Calculated properties

Crystal	Symmetry	Case	Theory	Remark	Result	lab value
Mn₆PtAl₂	P6̄2m	at 15 GPa	PET-OMat-S (machine-learned potential)	-	atomic volume 11.6 Å³ per atom	-
GaAlO3	Cm	-	PET-OMat-S+D3(BJ) (machine-learned potential)	-	atomic volume 10.1 Å³ per atom	-
Cd3ZnSe2Te2	P3m1	-4.5% uniaxial strain along [0001]	HSE06@PBE	-	computed band-gap energy 0.89 eV	-
Zr₃Ti₃In₂C₂	P4̄m2	+2.25% biaxial strain in the (001) plane	GGA-PBEsol	-	computed band-gap energy 0.00 eV	-
V₃CrO₈	Cmmm	-	HSE	-	maximum spin magnetic moment on a single atom 2.299 Bohr magnetons	-
Ag₄Cu₃Al	Pmm2	+3% biaxial strain in the (100) plane	r²SCAN+D3(BJ)	-	computed band-gap energy 0.00 eV	-
CuAu-ordered In₀.₅Ga₀.₅P	-	-2% biaxial strain in the (001) plane	HSE06@PBE	-	computed smallest valence-to-conduction band gap at the same k-point 1.578 eV	unstrained In0.5Ga0.5P (alloy, F-43m): band gap = 1.9 eV (295 K)
4H-carborundum	-	-1% biaxial strain in the (0001) plane	GGA-PBEsol	-	static relative permittivity 10.5	unstrained SiC (4H, P63mc): static permittivity = 9.7 (300 K)
Zn2PbGeO6	R3	-	GGA-PBE	doubtful: it includes the strain energy of another functional's geometry	E_f -1.24 eV atom⁻¹	-
Cu2HgBr4	I-42m	-	PET-OMAD-S (machine-learned potential)	-	lowest zone-centre optic mode frequency (negative when imaginary) 31.85 cm-1	-
hexagonal boron nitride	-	+2% uniaxial strain along [0001]	GW (G0W0 from PBE)	-	computed smallest valence-to-conduction band gap at the same k-point 5.281 eV	BN (hexagonal (h-BN), P63/mmc): smallest direct gap = 6.45 eV (film, doped, 300 K, photocurrent excitation spectroscopy)
ordered Sc₀.₅In₀.₅N	P4/mmm	-	LDA	-	a 3.187 Å; lattice parameter c 4.560 Å; crystal density 6.734 g/cm^3; average nearest-neighbor distance 2.253 Å; minimum first-shell coordination distance d_min of N 2.253 Å; maximum first-shell bond length around nitrogen 2.280 Å	-
ordered Hf₀.₂₅Zr₀.₇₅Se₂	C2/m	-	r²SCAN	-	crystal density 5.751 g/cm^3; average nearest-neighbor distance 2.678 Å; a 16.27 Å; lattice constant b 3.859 Å; lattice parameter c 12.15 Å; lattice angle β of the conventional cell 124.9 deg	-
magnesium metaniobate	P4̄2₁m	-	GGA-PBEsol	-	atomic volume 11.5 Å³ per atom	MgNb2O6 (Pbcn): volume = 11.31 Å³/atom (diffraction)
disilver selenide	P2₁2₁2₁	+1.5% biaxial strain in the (001) plane, other dimensions held	PET-MAD-S 1.6 (machine-learned potential)	-	strain energy 4.163 meV atom⁻¹; direction-averaged in-plane stress σip (positive for tension) 2.133 GPa	-
ordered Ge₀.₅₆₂₅Si₀.₄₃₇₅	Pm	-2.4% biaxial strain in the (100) plane	CHGNet 0.3.0 (machine-learned potential)	-	strain energy 4.728 meV atom⁻¹; direction-averaged in-plane stress σip (positive for tension) -1.434 GPa	-
Ga₃Al₃N₅P	P3m1	-	LDA	-	electronic density of states near the Fermi level (within about 0.4 eV) 0.048 states/eV per atom	-
Y₂Si₃P₄O₃	P4̄2₁m	-	HSE06@PBE	-	computed smallest valence-to-conduction band gap at the same k-point 2.441 eV	-
Ag2AuSn	Fm-3m	-	SevenNet-0 (machine-learned potential)	-	elastic stiffness constant C11 55.85 GPa; elastic stiffness constant C12 82.56 GPa; elastic stiffness constant C44 16.80 GPa	-
RuNi3Ge4	Pm	+3.6% uniaxial strain along [001]	GGA-PBEsol	-	atomic volume 13.7 Å³ per atom	-
K2AgF4	Cmmm	-	SevenNet-0 (machine-learned potential)	-	lowest zone-centre optic mode frequency (negative when imaginary) -137.8 cm-1	-
GaIn₅N₆	P6̄m2	-	GGA-PBEsol	-	electronic density of states near the Fermi level (within about 0.4 eV) 0.162 states/eV per atom	-
Zn₇S₃Se₂Te₂	Imm2	-	GGA-PBE	-	reciprocal of the direction-averaged inverse hole effective mass 0.375 m_e	-
CoZnOTe	R3m	-0.5% biaxial strain in the (0001) plane	GGA-PBE	-	atomic volume 16.8 Å³ per atom	-
ordered WSe₁.₅Te₀.₅	-	free-standing 2D crystal, -1% biaxial strain in its plane	Stillinger-Weber (force field)	-	strain energy 2.891 meV atom⁻¹; mean normal membrane stress (tension positive) -1.456 N/m	-
GeTi₂O₆	C222	-	HSEsol	-	computed band-gap energy 5.25 eV	-
CaFeV₃O₁₀	P1̄	-	PBE+U	-	a 6.144 Å; lattice constant b 7.330 Å; lattice parameter c 9.335 Å	-
NbWZr2Se8	P3m1	at 6 GPa	GGA-PBE	-	electronic density of states near the Fermi level (within about 0.4 eV) 0.402 states/eV per atom	-
ordered In₀.₂₅Ga₀.₇₅N	P3m1	-	GW (G0W0 from PBE)	-	computed band-gap energy 1.24 eV	In0.25Ga0.75N (alloy, wurtzite, P63mc): band gap = 2.71 eV (film, spectroscopic ellipsometry)
CoIr₂RuSi₄	Pm	at 12 GPa	GGA-PBE	-	atomic volume 12.8 Å³ per atom	-
CsLiTa₂O₆	Fm3̄m	-	GGA-PBEsol	-	computed band-gap energy 2.04 eV	-
CuZnS₂	P4̄m2	-	GGA-PBEsol	-	E_f -0.48 eV atom⁻¹	-